Simulation summary

Within WC, Al₂NP in Pmc2₁ (uniaxial strain ε = -3% along [010]) is found to have a cell volume per atom of 14.7 Å3/atom.
ScBi₂SbS₆ in P1 (uniaxial strain ε = -2.4% along [001]) was studied in r2SCAN, where its cell volume per atom equals 26.2 Å3/atom.
Within optB88-vdW, CdI2-type SiS₂ (uniaxial strain ε = -1% along [112̄0]) is found to have a cell volume per atom of 18.4 Å3/atom. In experiments on unstrained SiS2 (I-42d), the volume is 21.34 Å³/atom (diffraction).
Within HSE06, V₅Cu in Cmmm is found to have a cell volume per atom of 12.9 Å3/atom.